First-principles data

Crystal; Symmetry; Case; Method; Remark; Result; experimental value
chalcopyrite ZnGeP2; I-42d; +3.38% shear strain between [100] and [001]; HISS+SOC; -; calculated lowest direct band-gap energy E_dir 2.202 eV; unstrained ZnGeP2 (chalcopyrite, I-42d): smallest direct gap 2.37 eV (298 K)
RbSnH; P21/m; -; HSE06; -; calculated lowest direct band-gap energy E_dir 0.982 eV; -
ordered SnS0.2Se0.6Te0.2; R3m, #160; -; HSE06; -; "calculated lowest direct band-gap energy E_dir 0.348 eV; direction-averaged hole mass mh (harmonic mean) 0.196 m₀"; -
ordered PbHgSe1.5Te0.5; P3m1, #156; -; N12-SX; -; "calculated lowest direct band-gap energy E_dir 0.857 eV; direction-averaged hole mass mh (harmonic mean) 0.588 m₀"; -
MgHgZn3S5; R3m; -; PBEsol; -; calculated lowest direct band-gap energy E_dir 0.926 eV; -
Sr2CdO3; I4/mmm, #139; at a pressure of 4 GPa; B3PW91; -; calculated lowest direct band-gap energy E_dir 3.716 eV; -
KBaAs; F-43m; on the lattice of KBaP; DD-r2SCANH; -; calculated lowest direct band-gap energy E_dir 2.262 eV; -
Fr2AgSbBr2Cl4; I4/mmm, #139; -; TM; -; calculated lowest direct band-gap energy E_dir 2.324 eV; -
CdZnHg4Se4Te2; Cm; at 4 GPa; r2SCAN; doubtful: the gap is so narrow that the bands may be crossed or inverted; calculated lowest direct band-gap energy E_dir 0.078 eV; -
Bi2Se3; P2_1/m, #11; -; r2SCANh+SOC; -; calculated lowest direct band-gap energy E_dir 1.093 eV; Bi2Se3 (rhombohedral, R-3m): band gap 0.3 eV (single crystal)
zincblende MgSe; -; under biaxial strain of +3% in the (110) plane, other dimensions fixed; HSE06; -; calculated lowest direct band-gap energy E_dir 3.263 eV; unstrained MgSe (zincblende, F-43m): band gap 4.0 eV
BeCu2SiS4; I-42m, #121; under biaxial strain of +2% in the (100) plane; AM05; -; calculated lowest direct band-gap energy E_dir 1.497 eV; -
BaSiF6; R-3m; -; HSE06; -; calculated lowest direct band-gap energy E_dir 10.04 eV; -
ZnIn2ZrN4; I-4, #82; with the lattice vectors of ZnSc2ZrN4; GW (G0W0@HSE06); -; calculated lowest direct band-gap energy E_dir 3.177 eV; -
In2Ga2S5Se; C2; -4.5% uniaxial strain along [100], other dimensions held; HSE06; -; "calculated lowest direct band-gap energy E_dir 1.434 eV; total energy per atom referenced to zero strain 20.14 meV per atom; longitudinal stress in uniaxial tension (+) or compression (−) -7.317 GPa"; -
CdY2SiO6; R-3, #148; with the lattice vectors of CdLa2SiO6; evGW0@PBEsol; -; calculated lowest direct band-gap energy E_dir 5.284 eV; -
Lu4Cu4O4SSe3; P4mm, #99; with the lattice vectors of La4Cu4O4SSe3; HSE06; -; calculated lowest direct band-gap energy E_dir 1.660 eV; -
Sr3N2; C2/m, #12; -; HSEsol; -; calculated lowest direct band-gap energy E_dir 1.785 eV; -
Rb4OBrI; I4mm, #107; -; DD-RSH-CAM; -; calculated lowest direct band-gap energy E_dir 3.937 eV; -
ScAgSe2; P-3m1, #164; -; BEEF-vdW; -; calculated lowest direct band-gap energy E_dir 1.441 eV; -
SrMoO4; R-3m, #166; -; PBEsol; -; calculated lowest direct band-gap energy E_dir 1.575 eV; -
Pb4MgS5; R-3m, #166; with the lattice vectors of Pb4CdS5; HSE06; -; calculated lowest direct band-gap energy E_dir 1.086 eV; -
LiCuGa2Se2S2; C2, #5; under biaxial strain of -1.2% in the (010) plane; TASK; -; calculated lowest direct band-gap energy E_dir 2.314 eV; -
ordered Ga0.25Al0.75As0.25Sb0.75; P3m1, #156; uniaxial strain ∥ [0001]: -1.2%; revM06; -; "calculated lowest direct band-gap energy E_dir 1.626 eV; total energy per atom referenced to zero strain 2.634 meV per atom; longitudinal stress in uniaxial tension (+) or compression (−) -1.915 GPa"; -
ordered Sn0.125Si0.375Ge0.5; R3m, #160; -; HSE06; -; calculated lowest direct band-gap energy E_dir 0.453 eV; -
In2O3; R-3, #148; +2.25% [11-20]/[1-100] shear strain; DD-r2SCANH; -; calculated lowest direct band-gap energy E_dir 3.692 eV; unstrained In2O3 (Ia-3): band gap 2.7 eV
GaAl2N3; P63mc; +1% biaxial strain in the (0001) plane, other dimensions held; HSE06; -; calculated lowest direct band-gap energy E_dir 4.460 eV; GaAl2N3 (alloy, P63mc): band gap 4.87 eV (film, optical transmittance and reflectance)
Ge2Si; P3m1, #156; -; GFN1-xTB (tight binding); -; calculated lowest direct band-gap energy E_dir 0.944 eV; -
ordered VCoSi0.25Ge0.75; P-43m, #215; -; HSE06; -; calculated lowest direct band-gap energy E_dir 1.949 eV; -
Sr2AsCl; R-3m, #166; under biaxial strain of +3% in the (0001) plane; PBEsol; -; calculated lowest direct band-gap energy E_dir 1.340 eV; -
Ag2InGaO4; Pnnm; -; PBEsol; -; calculated lowest direct band-gap energy E_dir 0.452 eV; -
moissanite-6H (SiC); -; under biaxial strain of +0.8% in the (0001) plane; GW (G0W0@HSE06); -; calculated lowest direct band-gap energy E_dir 4.423 eV; unstrained SiC (3C, F-43m): smallest direct gap 6.0 eV (298 K)